Calculated properties

vdW-DF-C09 predicts that hcp Cd (remark: without LO-TO splitting) has a highest optical phonon frequency at Γ of 129 cm^-1.
DFT (PBEsol) predicts that chalcopyrite AgAlS₂ [I-42d] (remark: without LO-TO splitting) has a highest optical phonon frequency at Γ of 435 cm^-1.
DFT (PBEsol) predicts that NiCu₂Al [F-43m] (remark: without LO-TO splitting) has a highest optical phonon frequency at Γ of 318 cm^-1.
DFT (PBEsol) predicts that zinc-blende ZnSe [F-43m] (-1% biaxial strain in the (111) plane) (remark: without LO-TO splitting) has a highest optical phonon frequency at Γ of 216 cm^-1. When unstrained ZnSe (zinc blende, F-43m) is measured, the highest zone-centre phonon is 205 cm⁻¹ (powder, 300 K, Raman scattering).
DFT (PBEsol) predicts that CaMg₂As₂ [P-3m1] (remark: without LO-TO splitting) has a highest optical phonon frequency at Γ of 278 cm^-1.
DFT (PBEsol) gives fluorite-type LuH2 [Fm-3m] (+2.25% biaxial strain in the (001) plane) (remark: without LO-TO splitting) a highest optical phonon frequency at Γ of 1179 cm^-1. Experimentally, unstrained LuH2 (Fm-3m) has a highest zone-centre phonon of 1200 cm⁻¹ (powder, Raman spectroscopy).
DFT (PBEsol) predicts that RuMo [P-6m2] (remark: without LO-TO splitting) has a highest optical phonon frequency at Γ of 161 cm^-1.
GFN1-xTB (tight binding) gives In₃P₂As [I-4m2] (remark: without LO-TO splitting) a highest optical phonon frequency at Γ of 339 cm^-1.